{"formula": "monoclinic Mo4Se10W", "sg": "Cm, monoclinic", "xc": "HSEsol", "computed smallest direct gap [eV]": 1.996, "hole mass (harmonic mean over directions) [m_e]": 0.809, "experiment": "Mo0.8W0.2Se2 (alloy, P63/mmc): smallest direct gap 1.55 eV (single crystal, 300 K, A exciton transition energy, exciton binding not added, piezoreflectance)"}
{"formula": "cubic Al2CoRh", "sg": "Fm-3m, cubic", "case": "Fe replacing Co, 1 out of 8", "xc": "mBEEF", "remark": "doubtful: it includes the strain energy of another functional's geometry", "substitution energy [eV]": 0.2}
{"formula": "Hf2Zr4Nb2CN7", "sg": "C2/m", "case": "close pair", "xc": "r²SCAN", "remark": "doubtful", "interaction energy of the pair (negative for attraction) [eV]": 0.100}
{"formula": "tetragonal AgGaSr2", "sg": "P4/mmm, tetragonal", "case": "(110) face, 10.8 Å thin film", "xc": "v2-sregTM", "remark": "doubtful", "density of states within about 0.2 eV of the Fermi level [states/eV per atom]": 0.696}
{"formula": "tetragonal Ge2Ir2U", "sg": "I4/mmm, tetragonal", "case": "Pd replacing Ir, 1 out of 10", "xc": "LDA", "remark": "not the ground state", "density of states within about 0.4 eV of the Fermi level [states/eV per atom]": 1.619, "spin polarisation near the Fermi level [%]": 62.17, "net spin moment of the cell [μB]": 10.7, "largest spin moment on one atom [μB]": 1.903}
{"formula": "orthorhombic B2CsO6Ta", "sg": "Pmn21, orthorhombic", "case": "Nb replacing Ta, 1 out of 4", "xc": "r²SCAN", "substitution energy [eV]": 0.8}
{"formula": "tetragonal CdTe", "sg": "P42/mnm, tetragonal", "xc": "r²SCAN", "volume [Å³ per atom]": 37, "experiment": "CdTe (F-43m): volume 34.01 Å³/atom (diffraction)"}
{"formula": "trigonal SSe5Sn3", "sg": "P31m, trigonal", "xc": "r2SCAN+D3(BJ)", "bulk modulus [GPa]": 33}
{"formula": "Ni8Cu", "sg": "I4/mmm", "case": "(110) surface, 15.6 Å film", "xc": "r²SCAN", "work function [eV]": 4.9}
{"formula": "Mn2Pt9Sn", "sg": "P4/mmm", "case": "V substituting for Mn, 1 in 4", "xc": "MS-B86bl", "remark": "doubtful: it includes the strain energy of another functional's geometry", "substitution energy [eV]": -0.6}
{"formula": "NbCo2", "sg": "P63/mmc", "case": "(10-10) surface, 4.1 Å film", "xc": "HSE06", "remark": "doubtful", "work function [eV]": 3.8}
{"formula": "tetragonal Nb2Si2W", "sg": "P4/mbm, tetragonal", "case": "(100) face, 13.1 Å thin film", "xc": "MS-PBEl", "remark": "doubtful: it includes the strain energy of another functional's geometry", "surface energy [J/m²]": 2.5}
{"formula": "MnP-type GePt", "case": "(110) face, 4.7 Å thin film", "xc": "GGA-PBEsol", "surface energy [J/m²]": 1.3}
{"formula": "tetragonal BaScSi", "sg": "P4/nmm, tetragonal", "xc": "HSE06", "density of states within about 0.2 eV of the Fermi level [states/eV per atom]": 0.617}
{"formula": "cubic FNSr2", "sg": "Fd-3m, cubic", "case": "(001) face, 5.3 Å thin film", "xc": "SevenNet-l3i5 (machine-learned potential)", "surface energy [J/m²]": 0.4}
{"formula": "triclinic CaGe2O5", "sg": "P-1, triclinic", "case": "Cr replacing Ca, 1 out of 4", "xc": "OFR2", "remark": "doubtful: it includes the strain energy of another functional's geometry", "substitution energy [eV]": 4.6}